DFT results

Q: What does r2SCAN give for lithium magnesium germanate (Li2MgGeO4) (P4122)?
A: The atomic volume is 8.7 Å^3/atom.

Q: What does HSE06+D3 give for CsAs4O6Cl (P6/mmm)?
A: The atomic volume is 18.6 Å^3/atom.

Task: estimate the HSE06 result for TlAlS2 (C2/c).
Answer: atomic volume 28.0 Å^3/atom

Task: estimate the r2SCAN result for Na4Sn2Si3O12 (R-3c).
Answer: atomic volume 12.3 Å^3/atom

Q: What does r²SCAN+rVV10 give for BiNiSe (P213)?
A: The atomic volume is 19.7 Å^3/atom.

Task: estimate the r2SCAN result for cadmium metasilicate (CdSiO3) (R-3).
Answer: atomic volume 10.3 Å^3/atom
In experiments on CdSiO3 (P21/c), the volume is 12.62 Å³/atom (293 K, diffraction).

Task: estimate the r²SCAN+rVV10 result for Pd3Ga4Sn3 (Im-3m).
Answer: atomic volume 18.9 Å^3/atom

Q: What does r2SCAN give for Mo3Ge4Si2 (Pnma)?
A: The atomic volume is 15.2 Å^3/atom.

Task: estimate the r2SCAN result for Ni2Ga2Ge (P-3m1).
Answer: atomic volume 13.8 Å^3/atom

Q: What does r²SCAN+D4 give for HfZrO2(TeO3)2 (P21)?
A: The atomic volume is 12.8 Å^3/atom.

Q: What does r2SCAN give for PrGaSi (I41md)?
A: The atomic volume is 21.5 Å^3/atom.

Q: What does PBEsol give for gamma′-Ni3Al (Pm-3m)?
A: The atomic volume is 10.9 Å^3/atom.

Q: What does HSE06+D3 give for YBi2O2Cl5 (Cmcm)?
A: The atomic volume is 21.9 Å^3/atom.

Task: estimate the r2SCAN result for BaNiSn (Pnma).
Answer: atomic volume 25.1 Å^3/atom

Q: What does r²SCAN+rVV10 give for cadmium iodate (Cd(IO3)2) (I-4)?
A: The atomic volume is 15.3 Å^3/atom.
In experiments on Cd(IO3)2 (P212121), the volume is 15.86 Å³/atom (diffraction).

Q: What does r2SCAN give for Ce2ThO6 (I4/mmm)?
A: The atomic volume is 13.8 Å^3/atom.